r2SCAN meta-GGA run on Mg9ZnIn2 in P4/mmm finished: shear modulus = 23.1 GPa, Young's modulus E = 59.2 GPa, Poisson's ratio σ = 0.28, mass density = 3.33 g/cc, bulk modulus = 45.4 GPa, universal anisotropy = 0.13
r2SCAN meta-GGA run on La8RuAg2C in P-1, No. 2 finished: E_f = -0.19 eV per atom
r²SCAN+rVV10 run on Cs3LaNp2Se6 in C2/m, No. 12 finished: effective hole mass parallel to a = 0.93 m_0, mh* (∥ b) = 0.94 m_0, hole effective mass perpendicular to the ab plane = 11 m_0
r2SCAN meta-GGA run on Ti6TaIr5 in Cmmm finished: DOS at the Fermi level (SOC included) = 0.47 per eV per atom, cohesive energy with SOC = 6.43 eV per atom
r²SCAN+U+rVV10 run on InCrF6 in C2/m, No. 12 finished: total magnetic moment per atom = 0.38 μB/atom
r2SCAN meta-GGA run on LiYGa4 in P-6m2, No. 187 finished: interband imaginary permittivity ε″ at 3 eV = 25, interband imaginary permittivity ε″ at 5 eV = 7.9
r2SCAN meta-GGA run on Sr4RhAg2 in C2/m, No. 12 finished: mean atomic volume = 33.7 Å3/atom
r2SCAN meta-GGA run on LaCoAl3 in Pnma, No. 62 finished: ⟨q_Bader⟩(La) = 1.17 e, ⟨q_Bader⟩(Co) = -3.36 e, ⟨q_Bader⟩(Al) = 0.73 e
r2SCAN meta-GGA run on BaPd2F11 in I4/mcm, No. 140 finished: shear modulus = 14.4 GPa, Young's modulus E = 38.5 GPa, Poisson's ratio σ = 0.34, mass density = 4.00 g/cc, bulk modulus = 38.9 GPa, universal anisotropy = 0.46
r2SCAN meta-GGA run on Cu6GeNbS8 in P63mc, No. 186 finished: germanium electric field gradient (Vzz) = -0.30 ×10²¹ V/m², Ge-site field-gradient asymmetry parameter = 0.00, Ge quadrupolar coupling constant CQ (absolute value) = 1.42 MHz, max. NQR freq. (Ge) = 0.237 MHz, niobium electric field gradient (Vzz) = 0.45 ×10²¹ V/m², Nb-site field-gradient asymmetry parameter = 0.00
HSE06 hybrid DFT run on C14H28CoNa2O20 in P-1 finished: magnitude of the largest Co magnetic moment within atomic spheres = 2.63 Bohr magnetons
r2SCAN meta-GGA run on NaInSi2O6 pyroxene finished: rate of change of the band gap with pressure = 63.1 meV/GPa, calculated band-gap deformation potential dE_g/d ln V = -6.77 eV, calculated change in the smallest direct energy gap per unit volumetric strain = -8.00 eV, bulk modulus = 107 GPa [experimental value: bulk modulus = 109 GPa (single crystal, single-crystal X-ray diffraction in a diamond anvil cell to 7.83 GPa)]
HSE06 hybrid DFT run on CsAuSiSe3 in C2/m, No. 12 finished: calculated smallest direct gap = 2.55 eV, calculated E_gap with SO coupling = 2.29 eV, calculated min. direct gap (incl. SOC) = 2.53 eV
r2SCAN meta-GGA run on La2Ir4PdGe3 in P-4m2, No. 115 finished: minimum Ir–Ge interatomic distance = 2.44 angstrom, minimum Ir–Pd interatomic distance = 2.61 angstrom, minimum La–Ir interatomic distance = 3.16 angstrom
r2SCAN meta-GGA run on K3Ir2O6 in R-3 finished: cohesive energy with SOC = 4.24 eV per atom
r²SCAN shifted to the HSE06 gap run on SrY2PdO5 in P4/mbm, No. 127 finished: threshold energy for direct absorption of 1 per micrometer = 4.26 eV, calculated energy difference ΔE (absorption onset minus band gap) = 0.23 eV, threshold energy for direct absorption of 10 per micrometer = 4.44 eV, absorption coefficient at 589 nm from direct transitions = 0.00 per μm, theoretical maximum power conversion efficiency of a 0.5 μm thick solar cell from direct absorption = 0.0 %
r2SCAN meta-GGA run on Mn3Ni2 in P4/mmm, No. 123 finished: ε′(633 nm) = -2.2, ε2 at 633 nm = 14
r2SCAN meta-GGA run on Rh2Pt6Zn in C2/m finished: Rh 4d orbital occupancy per atom = 8.3, Rh 4d-band center vs. EF (occupied states) = -2.61 eV, Pt 5d orbital occupancy per atom = 8.9, Pt 5d-band center vs. EF (occupied states) = -3.53 eV, Zn 3d orbital occupancy per atom = 10, Zn 3d-band center vs. EF (occupied states) = -7.21 eV
HSE06 hybrid DFT run on Cs2La10Co2I17 in C2/m finished: calculated smallest direct gap = 0.50 eV, calculated E_gap with SO coupling = 0.39 eV
r2SCAN meta-GGA run on Zr6P5 in C2/m finished: ⟨q_Bader⟩(Zr) = 1.56 e, ⟨q_Bader⟩(P) = -1.87 e
r2SCAN meta-GGA run on TiNbCo2 in P4/mmm, No. 123 finished: minimum Ti–Co interatomic distance = 2.59 angstrom, minimum Nb–Co interatomic distance = 2.67 angstrom
r2SCAN meta-GGA run on Ca5MgCu4 in C2/m, No. 12 finished: ε′(633 nm) = -10, ε2 at 633 nm = 5.5
r2SCAN meta-GGA run on CaAgZn4 in F-43m, No. 216 finished: mean atomic volume = 17.0 Å3/atom
r2SCAN meta-GGA run on Nd3Pt7Sb4 in C2/m, No. 12 finished: interband imaginary permittivity ε″ at 0.5 eV = 44, interband imaginary permittivity ε″ at 0.75 eV = 34, interband imaginary permittivity ε″ at 1 eV = 23, interband imaginary permittivity ε″ at 1.25 eV = 20, interband imaginary permittivity ε″ at 1.5 eV = 21, interband imaginary permittivity ε″ at 2 eV = 19